| Crystal | Symmetry | Theory | Result | experiment |
|---|---|---|---|---|
| AlB2-type scandium diboride | #191 | r²SCAN+rVV10 | lattice parameter along the a axis 3.139 Å; cell length c 3.519 Å | a = 3.148, c = 3.515 Å (298 K) |
| thallium lead iodide | #63 | DFT (r2SCAN) | lattice parameter along the a axis 4.663 Å; cell length c 11.915 Å | a = 4.622, b = 14.871, c = 11.814 Å (295 K, powder X-ray diffraction, on the paper's own axes) |
| gold monoiodide | #138 | hybrid DFT (HSE06) | lattice parameter along the a axis 4.968 Å; cell length c 13.512 Å | a = 4.35 Å (AuI type, tetragonal) |
| rock-salt niobium mononitride | - | r²SCAN+D3 | lattice parameter along the a axis 4.395 Å | a = 4.39 Å (cubic, 298 K) |
| C15 Laves phase CeIr$_2$ | - | B3LYP | lattice parameter along the a axis 7.761 Å | a = 7.581 Å (single crystal, single-crystal X-ray diffraction) |
| KBiSe$_2$ | #166 | r²SCAN0 | lattice parameter along the a axis 4.256 Å; cell length c 23.067 Å | a = 4.264, c = 23.029 Å (298 K, diffraction) |
| cubic Laves phase SmRh$_2$ | - | vdW-DF-cx | lattice parameter along the a axis 7.509 Å | a = 7.537 Å (powder X-ray diffraction at room temperature) |
| xenotime-type lutetium orthophosphate | - | DFT (r2SCAN) | lattice parameter along the a axis 6.796 Å; cell length c 5.955 Å | a = 6.783, c = 5.947 Å (xenotime) |